compound	space group	functional	remark	enthalpy of formation [eV per atom]	measured
Ta2GeSeTe	P3m1	r²SCAN+D3(BJ)	-	-0.39	-
CdPtSi	Pnma, orthorhombic	TM	-	-0.40	-
ordered In₀.₈Al₀.₂Sb₀.₈As₀.₂	R3m, rhombohedral	BLYP	doubtful: it includes the strain energy of another functional's geometry	-0.22	-
ordered LaAgAl₀.₅In₀.₅Ga₂	Pmm2, orthorhombic	WC	-	-0.51	-
W₃TaS₆Se₂	P3m1, trigonal	rVV10	-	-0.83	-
AgSeO₃	C2/m, monoclinic	LDA	-	-0.59	-
NaSbS₂	C2/m, monoclinic	PBEsol	-	-0.70	-
Pb₃Ge₅Se₂Te₆	Cm, monoclinic	PET-OMat-S (machine-learned potential)	-	-0.23	-
ordered Ga₂.₅Al₀.₅NAs₂	P3m1, trigonal	PET-MAD-S 1.6 (machine-learned potential)	-	-0.24	-
HfZrNbN₃	P3m1, trigonal	r2SCAN	-	-1.66	-
CuMoSe₃Te	Pm, monoclinic	SOGGA	doubtful: it includes the strain energy of another functional's geometry	-0.15	-
W5Mn3	I4/mmm	HSE06	doubtful	0.48	-
Ti2Ni4SnGa	P4/mmm	PBEsol	-	-0.39	-
In₂Tl₂Al₃Sb₇	R3m, rhombohedral	PBEsol	-	0.00	-
Ga2TeSe	P3m1	PBEsol+D3	-	-0.41	-
Y₂WMoSn₂C	Cm, monoclinic	r2SCAN	-	-0.42	-
BaZnPb₆	P4/mmm, tetragonal	HSE06	-	-0.17	-
Mg4SeSTe2	Ama2	HSE06	-	-1.22	-
AlZrSc₅Sn	Amm2, orthorhombic	LDA	doubtful: it includes the strain energy of another functional's geometry	-0.36	-
HfMn₃Ga₈	P3m1, trigonal	r2SCAN	-	-0.03	-
L10 FePt	P4/mmm, tetragonal	LDA	-	-0.15	formation enthalpy -45.9 kJ/mol, or -0.238 eV per atom (give or take 0.02)
TbTlS2	R-3m	PBEsol	-	-1.48	-
ordered Cd₀.₅Zn₀.₅Te	P3m1, trigonal	r2SCAN	-	-0.54	-
LiTaO₂	P6₃/mmc, hexagonal	MACE-MPA-0 (machine-learned potential)	-	-2.42	-